Computed values

Li2CuSb (space group P4/nmm) | DFT-r2SCAN | enthalpy of formation -0.43 eV per atom
ScVO4 (space group P2/c), wavelength: 193 | DFT-HSE06 | index of refraction at λ = 193 nm (HSE06) 2.44 | birefringence Δn (λ = 193 nm, HSE06 bands) 0.301
ZrNbN (space group P4/mmm), spin-orbit: if heavy | anisotropic Eliashberg theory in r2SCAN | T_c (anisotropic Eliashberg, r2SCAN, any SOC correction included) 7.5 K
double perovskite Ba2MgUO6 | DFT-r2SCAN | magnetic moment 0.00 μB per atom
In4Se5 (space group C2), temperature: 600, carriers: electrons, doping: 19 | AMSET, without screening, in r2SCAN with spin-orbit coupling | μ_e (AMSET, 600 K) 10 cm² V⁻¹ s⁻¹ | Seebeck coefficient calculated with AMSET at 600 K and an electron concentration of 10¹⁹ cm⁻³ -403 uV/K | AMSET-calculated power factor (PF) at 600 K, maximised over electron concentration 7.8 μW/(cm K²)
LuCu6Ta7O22 (space group C2) | r2SCAN+U | bulk elastic modulus 191 GPa
Hg2Ta3Se6 (space group P3m1) | r2SCAN+rVV10 | shear modulus G 17 GPa | elastic modulus (E) 46 GPa
Sr3LaGe4O12 (space group Im-3m) | r2SCAN, for the best-conducting or the mean polarisation | interband onset energy (interband ε₂ = 1, best-conducting or average polarisation) 5.18 eV | lowest plasmon resonance energy (max-conductivity or avg. polarization) 1.67 eV
AgZnIn4 (space group P4/nbm), (110) slab | DFT-r2SCAN | surface energy 0.47 J/m^2
CaPt2Si2 (space group I4/mmm) | DFT-r2SCAN | average volume per atom 18.0 A^3/atom
PbSn2O6 (space group Pbcn), (120) slab | DFT-r2SCAN | surface energy 1.45 J/m^2
Ti3SnO8 (space group Immm) | DFT-r2SCAN | average volume per atom 10.8 A^3/atom
zinc-blende SnGe | DFT-r2SCAN | enthalpy of formation 0.03 eV per atom
CsCuO (space group I41/acd), temperature: 300 | Boltzmann equation in r2SCAN+U | Tr(κ_ph)/3 at 300 K from the phonon Boltzmann equation at the r2SCAN+U level 0.49 W/m·K | smallest principal value of the lattice thermal conductivity tensor at 300 K from the Boltzmann transport equation with r²SCAN+U 0.43 W/m·K | κ_L,max/κ_L,min at 300 K from the r²SCAN+U phonon BTE 1.40 | mean relative phonon linewidth at 300 K (r2SCAN+U) 7.5 % | relative coherence contribution to the lattice thermal conductivity at 300 K (r2SCAN+U) 48 %
SOF2 (space group Pmn21) | r2SCAN+rVV10 | average volume per atom 15.4 A^3/atom
Ca4PtO6 (space group R-3c) | DFT-r2SCAN | ρ_calc 5.34 g/cm3 | cohesive energy 5.40 eV per atom
PbW4O12 (space group Im-3m) | DFT-r2SCAN | lowest principal value of ρ_e-ph at 300 K from the r2SCAN functional 14.62 μΩ-cm
Mg2BeB3CN (space group P3m1) | DFT-r2SCAN | shear modulus G 138 GPa | elastic modulus (E) 332 GPa
Cs5As6I (space group P-6m2) | r2SCAN+rVV10 | magnetic moment 0.00 μB per atom
ZnGa2SiSb4 (space group I-4) | r2SCAN+rVV10 | theoretical electronic band gap 0.33 eV
RbRh2As2 (space group I4/mmm) | DFT-r2SCAN | enthalpy of formation -0.72 eV per atom
RbBaInMoO6 (space group F-43m) | r2SCANh | enthalpy of formation -2.30 eV per atom
cubic quadruple perovskite CdMn7O12 | r2SCAN+U | ρ_calc 5.68 g/cm3 | energy relative to the most stable decomposition products 30 meV/atom | electronic density of states at the Fermi level N(E_F) 0.12 per eV per atom
LiCaMgAsTe (space group P3m1) | DFT-r2SCAN | shear modulus G 32 GPa | elastic modulus (E) 77 GPa
As4S3 (space group R3m) | r2SCAN+rVV10 | ρ_calc 3.63 g/cm3 | energy relative to the most stable decomposition products 15 meV/atom | cohesive energy 3.19 eV per atom; vs experiment: As4S3 (α-dimorphite, Pnma): density = 3.57 g/cm³ (X-ray density, X-ray diffraction)
Pt7I8Br6 (space group Cmce) | DFT-HSE06 | theoretical minimum direct energy gap 0.58 eV | theoretical electronic band gap E_g with SOC included 0.54 eV
gamma-GeSe (space group P63mc) | r2SCAN+rVV10 | shear modulus G 22 GPa | elastic modulus (E) 55 GPa
MnF2 (space group Pca21) | r2SCAN+U | ρ_calc 4.35 g/cm3 | energy relative to the most stable decomposition products 7 meV/atom; vs experiment: MnF2 (P42/mnm): density = 3.98 g/cm³ (single crystal)
Cd3Zn17O20 (space group Pmm2) | DFT-HSE06 | enthalpy of formation -1.44 eV per atom
ε-MoO3 | rev-vdW-DF2 | enthalpy of formation -2.02 eV per atom; vs experiment: MoO3 (Pnma): formation enthalpy = -1.931 eV/atom (298 K, Kubaschewski thermochemical tables)
LuMgAu2Sn2 (space group P-4m2) | DFT-r2SCAN | ρ_calc 9.86 g/cm3 | energy relative to the most stable decomposition products 26 meV/atom | cohesive energy 3.86 eV per atom | electronic density of states at the Fermi level N(E_F) 0.33 per eV per atom
ScIr2O6 (space group P-31m) | DFT-r2SCAN | reflectance contrast between polarisations at 633 nm 0 points | ⟨ε_2^inter⟩ (λ = 800–2500 nm) 9.8 | volume-normalized absorption cross-section of a small spherical particle in water, averaged over λ = 700–1350 nm 18.7 μm² per μm³ | volume-normalized absorption cross-section of a small spherical particle in water, averaged over λ = 400–700 nm 4.4 μm² per μm³